Experiment gives AlP (F-43m) a static permittivity of 10.2 (approximate value). Within revPBE, zinc blende AlP (space group #216) is found to have a static dielectric constant of 10.3. As measured, NaMnF3 (Pnma) has a volume of 12.76 Å³/atom (diffraction). Within revPBE+D3, NaMnF3 (space group Pnma) is found to have a volume of 13.2 Å³ per atom.